Computed values

- CoO$_4$Tl$_2$ [Cmcm]: PBE+U volume 14.7 Å³ per atom
- AlGa$_5$N$_6$ [P31m], -1% uniaxial strain along [11-20]: LDA hole mass (harmonic mean over directions) 0.477 m_e
- PtSiV [F-43m]: GGA-PBEsol elastic Debye temperature 310.2 K
- In2GaAlP4 [P3m1], P3m1 order with 40% unlike pairs: PET-OMAD-S (machine-learned potential) volume 22.8 Å³ per atom
- HfTi2N3 [C2/m]: SCAN density of states within about 0.4 eV of the Fermi level 0.371 states/eV per atom
- Ag$_3$Al$_2$Cu$_3$ [Pmm2]: GGA-PBE energy of formation -0.06 eV per atom
- Se$_2$TaTe$_2$W [P-6m2], at 2 GPa: rev-vdW-DF2 lattice constant a 3.460 Å, lattice constant c 13.08 Å, density 9.527 g/cm³, mean distance to the nearest neighbour 2.662 Å, shortest distance from Te to its first shell of neighbours 2.721 Å, longest distance from Te to its first shell of neighbours 2.721 Å
- MgPbS$_3$Zn [P3m1], on the lattice of MgCdZnS3: GGA-PBEsol calculated smallest direct gap 1.440 eV
- sinoite (N$_2$OSi$_2$): GGA-PBE volume 12.1 Å³ per atom [experimental value: volume 11.82 Å³/atom (diffraction)]
- RuTi [Pm-3m], on the lattice of RuAl: r²SCAN density of states within about 0.2 eV of the Fermi level 0.226 states/eV per atom, mean Fermi velocity 8.200 10⁵ m/s, shear modulus (Hill average) 148.3 GPa, Young's modulus (Hill average) 386.2 GPa, elastic constant C11 592.3 GPa, elastic constant C12 192.8 GPa
- BaO$_6$PbZr$_2$ [Amm2]: GGA-PBEsol (remark: doubtful) hole mass (harmonic mean over directions) 1.592 m_e
- fluorite IrO$_2$ [Fm-3m]: GGA-PBEsol (remark: doubtful: the cell is unstable against strain in DFT) elastic constant C11 520.3 GPa, elastic constant C12 211.9 GPa, elastic constant C44 -27.40 GPa
- gamma-Co$_2$O$_4$Si: LDA (remark: doubtful: the average over energy may be far from the value at the Fermi level itself, and can even change the other way) density of states within about 0.4 eV of the Fermi level 0.576 states/eV per atom
- HfN$_6$Nb$_5$ [P-6m2], +1.2% uniaxial strain along [11-20]: GGA-PBEsol density of states within about 0.4 eV of the Fermi level 0.248 states/eV per atom, energy relative to the unstrained cell 2.218 meV/atom, uniaxial stress, positive in tension 6.031 GPa
- In2O2Te [I4/mmm], on the lattice of Bi2O2Te: LAK density of states within about 0.2 eV of the Fermi level 0.438 states/eV per atom
- SiGeC14 [Imm2]: GGA-PBE volume 7.1 Å³ per atom
- rhombohedral KNbO$_3$ [R3m], at 6 GPa: r²SCAN lowest optical phonon at the zone centre (negative if imaginary) 173.1 cm⁻¹, mean electronic relative permittivity 5.144, long-wavelength refractive index (mean over directions) 2.268, birefringence (extraordinary less ordinary index) -0.064 [experimental value: KNbO3 (Amm2) at ambient pressure: electronic permittivity 4.69, refractive index 2.33 (at 633 nm); KNbO3 (orthorhombic, Amm2) at ambient pressure: size of the birefringence 0.1789 (single crystal, at 532 nm)]
- pyrochlore Gd$_2$Mo$_2$O$_7$, -0.5% uniaxial strain along [001]: GGA-PBEsol volume 12.4 Å³ per atom
- O$_9$Pb$_3$Ti$_2$Zr [P4/mmm]: GGA-PBEsol energy of formation -2.39 eV per atom
- GaIn$_2$N$_4$Sc [P3m1], at 7.5 GPa: GGA-PBE lattice constant a 3.418 Å, lattice constant c 11.02 Å, density 5.963 g/cm³, mean distance to the nearest neighbour 2.043 Å, shortest distance from Ga to its first shell of neighbours 1.926 Å, longest distance from Ga to its first shell of neighbours 2.046 Å
- TiSnS4, sheet, +2.4% biaxial strain in its plane: PET-MAD-S 1.6 (machine-learned potential) energy relative to the unstrained cell 11.69 meV/atom, mean in-plane stress, positive in tension 2.046 N/m
- O$_2$SnZn [P4/nmm]: r2SCAN+D3(BJ) hole mass (harmonic mean over directions) 0.604 m_e
- FeNiSSe [Pmm2], +2% biaxial strain in the (001) plane: rev-vdW-DF2 lattice constant a 3.748 Å, lattice constant b 3.762 Å, lattice constant c 4.988 Å, density 5.327 g/cm³, mean distance to the nearest neighbour 2.249 Å, shortest distance from Fe to its first shell of neighbours 2.214 Å
- Fe$_2$O$_6$PbSn [P4/mmm]: GGA-PBE (remark: doubtful) density of states within about 0.2 eV of the Fermi level 0.379 states/eV per atom
- Ti2SiGe [Pmma], +4.5% biaxial strain in the (100) plane: GGA-PBEsol longest distance from Ge to its first shell of neighbours 2.610 Å, strain normal to the (100) plane -4.090 %
- Cs2ClBr [P4/mmm], +3.6% biaxial strain in the (001) plane: PET-OMAD-S (machine-learned potential) energy relative to the unstrained cell 10.12 meV/atom, mean in-plane stress, positive in tension 1.201 GPa
- Ca$_2$MoO$_6$Ti [Fm-3m]: GGA-PBE density of states within about 0.2 eV of the Fermi level 0.332 states/eV per atom
- FeCo2 [P-6m2]: GGA-PBEsol net moment 1.46 μB per atom
- SSe$_2$Te$_2$Zn$_5$ [R3m], +2.4% uniaxial strain along [11-20], other dimensions held: GGA-PBE calculated band gap 0.32 eV
- Mo$_2$S$_3$Se [R3m], -3% biaxial strain in the (0001) plane: r2SCAN+rVV10 calculated smallest direct gap 1.848 eV
- Ga4P3As [Amm2]: GGA-PBE lattice constant a 3.937 Å, lattice constant b 7.871 Å, lattice constant c 11.12 Å, density 4.306 g/cm³, mean distance to the nearest neighbour 2.395 Å
- AgBiO$_2$ [P4mm]: PBE+D3(BJ) volume 15.2 Å³ per atom